At the r²SCAN level, Al1 K3 Na2 O4 (P1) shows a density ρ of 2.60 g/cc, an energy above the convex hull of competing phases of 19 meV per atom and a cohesive energy E$_{c}$ of 3.88 eV per atom. At the r²SCAN level, H8 La8 Na1 S6 (R3m) shows a density ρ of 4.92 g/cc, an energy above the convex hull of competing phases of 15 meV per atom, a cohesive energy E$_{c}$ of 4.56 eV per atom and a DOS at the Fermi level of 0.10 per eV per atom. At the HSE level, Ir1 Li1 Se2 (P$\bar{3}$m1) shows a calculated min. direct gap of 1.81 eV. Experimentally, Cd1 Li2 S4 Si1 (Pmn21) has a band gap of 3.76 eV. At the r²SCAN+rVV10 level, Cd1 Li2 S4 Si1 (I$\bar{4}$2m) shows a calculated bandgap of 3.11 eV. Measurements on RuAs2 (Pnnm) find a volume of 16.61 Å³/atom (diffraction). According to r²SCAN+rVV10, marcasite-type ruthenium diarsenide (Pnnm) has a V/N of 16.7 Å³/atom. According to RPBE, H2 Na1 O4 V1 (Fdd2) (compare: mixture) has a volume calculated with the RPBE functional of 12.81 Å³/atom and a formation energy computed using the RPBE functional of -1.707 eV per atom. According to r²SCAN, Al1 B1 Mg2 O5 (Pbam) has an enthalpy of formation of -3.02 eV per atom. According to VASP (PBEsol), ZnTe, doped with 10^20.2 cm⁻³ Li, grown at 600 °C with anion share 1 has a log₁₀ of the free-hole density n$_{h}$ in cm⁻³ of 19.99, a log10 of the compensating charge concentration in cm⁻³ of 18.47, a base-10 logarithm of the equilibrium solubility in cm⁻³ of 20.29 and a supersaturation of the dopant of -0.0155 eV.